Calculated properties

With PET-OMat-S+D3(BJ) (machine-learned potential), we obtain for Na4Y2ScInS8 (C2/m, #12) (ε_biax = +1% in the (100) plane) an E_strain of 1.510 meV/atom and a mean in-plane stress (negative in compression) of 1.123 GPa.

Calculations on awaruite (Ni3Fe) (ε_biax = +3% in the (111) plane) with PBEsol yield a volume of 11 Å3/atom. When unstrained Ni3Fe (Pm-3m) is measured, the volume is 11.14 Å³/atom (diffraction).